First-principles data

Sr2SiO4 (space group I4/mmm) by WC -> atomic volume 12.0 Å³ per atom
AgPd7Al8 (space group Cm) by PET-OMat-S (machine-learned potential) -> atomic volume 15.9 Å³ per atom
ordered Hf0.75Ti0.25Fe2 (space group R3m) by DFT-r2SCAN (remark: doubtful) -> calculated band gap 0.00 eV
NbAu2Zn (space group Fm-3m) by DFT-HSE06 (remark: doubtful: it includes the strain energy of another functional's geometry) -> enthalpy of formation -0.05 eV/atom
ordered SrNi2Mg1.5Zn1.5 (space group Cmmm) by DFT-HSE06 -> calculated band gap 0.00 eV
CaCoIn (space group Pnma) by DFT-r2SCAN (remark: doubtful: a missing or small moment may come from starting with too little spin, or none) -> enthalpy of formation 0.04 eV/atom
Mo4Cu3 (space group Fmmm), +1.2% uniaxial deformation along [001] by DFT-HSE06 -> density of states within about 0.2 eV of the Fermi energy 0.572 states/eV per atom
Pb2CaB6O12 (space group R-3) by mBJ -> electron band mass 1.78 mₑ
In3Pt2Ga4 (space group C2/m), at the lattice parameters of Mg3Pt2Ga4 by OFR2 -> density of states within about 0.2 eV of the Fermi energy 0.414 states/eV per atom
C7H8S (space group P2_1), biaxial ε∥ = +2.4%, (010) plane by HSE06+D3(BJ) -> electron band mass 1.27 mₑ
AgCu2O4 (space group Imma), -0.5% biaxial strain in the (010) plane by DFT-r2SCAN -> density of states within about 0.4 eV of the Fermi energy 0.432 states/eV per atom, strain-induced change in total energy 0.447 meV per atom, avg. in-plane stress (+ = tension) -0.678 GPa
La4Ti3O12 (space group R-3), biaxial ε∥ = +1.6%, (0001) plane by DFT-PBEsol (remark: doubtful) -> electron band mass 2.15 mₑ
FeN3O3Br (space group P6_3mc) by r2SCAN+D3(BJ) (remark: doubtful) -> hole effective mass mh* harmonically averaged over directions 4.081 mₑ
Si2N2O (space group Cmc2_1), +1.2% shear deformation between [100] and [001] by r2SCAN+D4 -> calculated smallest direct gap 5.599 eV
In3GaS4 (space group Cm), +1% biaxial strain in the (100) plane by HSE06+D3(BJ) -> calculated band gap 1.54 eV
TlYbF3 (space group Pm-3m) by HSE06+BSE -> median energy of optical transitions 6.883 eV
TiTa2Mo (space group Fm-3m) by DFT-PBEsol -> lowest optical phonon frequency at Γ (imaginary shown as negative) 116.7 cm⁻¹
BaCdPt (space group P4/nmm) by OFR2 -> density of states within about 0.2 eV of the Fermi energy 0.299 states/eV per atom
Au2ZnSnS4 (space group I-42m), at the lattice parameters of Ag2ZnSnS4 by r2SCANh -> calculated smallest direct gap 0.246 eV
Mg5RhCu (space group P4/mmm) by DFT-PBEsol (remark: without LO-TO splitting) -> maximum zone-center phonon frequency (no LO-TO splitting) 321 cm⁻¹
C17H13F3O5S (space group P-1) by CHGNet 0.3.0+D3(BJ) (machine-learned potential) -> atomic volume 9.8 Å³ per atom; vs observed: volume = 10.85 Å³/atom (273 K, diffraction)
PbHfO3 (space group P6_3/mmc) by DFT (LDA) -> calculated smallest direct gap 2.889 eV; vs observed: PbHfO3 (perovskite, Pbam): band gap = 3.4 eV (optical measurement)
antifluorite Li2Se by DFT-PBEsol -> atomic volume 17.5 Å³ per atom; vs observed: volume = 18.05 Å³/atom (diffraction)
Y4Ag3Hg (space group P4/mmm) by DFT (LDA) (remark: doubtful: it includes the strain energy of another functional's geometry) -> enthalpy of formation -0.41 eV/atom
Na2Li2ZrS2O2 (space group C2/m) by DFT-HSE06 -> calculated band gap 2.59 eV
SNF (space group P-42_1c), external pressure of 2 GPa by HSE06+D3(BJ) -> calculated band gap 4.75 eV
CaCoAgSi2 (space group I-4m2), at the lattice parameters of CaCoCuSi2 by DFT-r2SCAN -> net magnetic moment μ 0.26 μ_B/atom
Ag8In3Sb (space group R3m) by DFT-PBEsol -> atomic volume 19.5 Å³ per atom
ordered Al2Sn0.5Ge0.5Te (space group I-4) by ωB97X -> calculated smallest direct gap 5.486 eV
TiPtIn (space group P63/mmc) by PET-MAD-S 1.6 (machine-learned potential) -> enthalpy of formation -0.65 eV/atom
ZnCuMo2O8 (space group P-1), external pressure of 8 GPa by DFT-HSE06 -> largest on-site spin moment 0.742 μB
NdCN2F (space group Cmcm) by r2SCAN+SOC (remark: doubtful) -> electron band mass 4.16 mₑ